Compound	Symmetry	Case	lab value	Method	Remark	Result
SrLaGaO₄	#107	-	-	PW91	doubtful: it includes the strain energy of another functional's geometry	formation energy -2.72 eV atom⁻¹
ordered Ge₀.₆₂₅Si₀.₃₇₅	#8	-3% axial strain in the [010] direction	-	GFN1-xTB (tight binding)	-	mean atomic volume 23.1 Å3/atom
GdWFe₁₁	#44	-	-	PBE+U	-	magnetization M 1.06 μ_B/atom
Cd3B2Ge3C2	P-6m2	-	-	optB86b-vdW	-	density of states within about 0.2 eV of the Fermi energy 0.331 states/eV per atom
Sr₂ZrSnO₆	#87	biaxial ε∥ = -0.75%, (001) plane	-	DFT (r2SCAN)	-	strain energy 1.597 meV/atom; half-trace of the in-plane stress tensor (compression negative) -2.262 GPa
CuAu-ordered In₀.₅Ga₀.₅Sb	-	biaxial ε∥ = +1%, (001) plane	-	DFT (LDA)	-	perpendicular strain ε⊥ along the (001) normal -1.060 %
Ag2PbPBr	Cmmm	-	-	PW91	-	density of states within about 0.2 eV of the Fermi energy 0.326 states/eV per atom
PbSiP₂	#156	biaxial ε∥ = -1.6%, (0001) plane	-	PBE+D3	-	strain energy 5.542 meV/atom; half-trace of the in-plane stress tensor (compression negative) -2.188 GPa
CaB2SnO6	R-3	at 4 GPa	CaB2SnO6 (R-3) at ambient pressure: volume 10.96 Å³/atom (diffraction)	PET-OMAD-S (machine-learned potential)	-	mean atomic volume 10.6 Å3/atom
Zr2TiWSi4	Pmm2	-	-	DFT (LDA)	-	mean atomic volume 15.9 Å3/atom
thortveitite-type In₂Ge₂O₇	#12	-1.6% axial strain in the [100] direction	unstrained In2Ge2O7 (C2/m): volume 12.54 Å³/atom (diffraction)	PET-OMat-S (machine-learned potential)	-	mean atomic volume 13.4 Å3/atom
ordered Hf₀.₅Zr₀.₅GeO₄	#119	-	-	DFT (r2SCAN)	-	mean atomic volume 11.7 Å3/atom
AgInGe2O6	R-3	-	-	DFT-PBEsol	-	length of lattice vector a 5.176 Å; c 17.71 Å; crystallographic density Dx 5.624 g/cm³; average nearest-neighbor distance 2.005 Å
PbSnSSe	#123	-	-	PET-OMat-S (machine-learned potential)	without LO-TO splitting	highest optical phonon frequency at Γ 94 cm^-1
CsFeBr₄	#123	-	-	LDA+U	-	magnetization M 0.00 μ_B/atom
Y2TaNO8	Cm	-	-	DFT-PBE	-	mean atomic volume 12.8 Å3/atom
ordered AlP₀.₂₅Sb₀.₇₅	#25	biaxial ε∥ = +1%, (001) plane	-	DFT (r2SCAN)	doubtful	harmonic average of the effective mass of holes over crystal directions 0.349 mₑ
B₂NP	#187	at a pressure of 6 GPa	-	PBE+D3	-	mean atomic volume 11.0 Å3/atom
Fe₂Co₂Pd₃Ni	#10	biaxial ε∥ = +1.6%, (001) plane	-	DFT-PBEsol	-	magnetization M 1.43 μ_B/atom
Ge₅Si₉	#160	-	-	GFN1-xTB (tight binding)	doubtful: the gap is so narrow that the bands may be inverted	harmonic average of the effective mass of holes over crystal directions 0.227 mₑ
ordered In₀.₇₅Ga₀.₂₅P	#38	atomic ordering with Amm2 symmetry	In0.75Ga0.25P (P63mc): band gap 1.6 eV (nanostructure, 10 K, photoluminescence assigned to band-to-band emission)	HSEsol	-	theoretical bandgap energy 1.36 eV
In3AlSbAs3	Pmm2	-	-	DFT-PBE	-	mean atomic volume 29.7 Å3/atom
Zr₃Ti₃WN₇	#8	-	-	DFT-PBE	-	formation energy -1.44 eV atom⁻¹
Ni₂NBr	#156	-	-	DFT-PBE	-	density of states within about 0.2 eV of the Fermi energy 1.009 states/eV per atom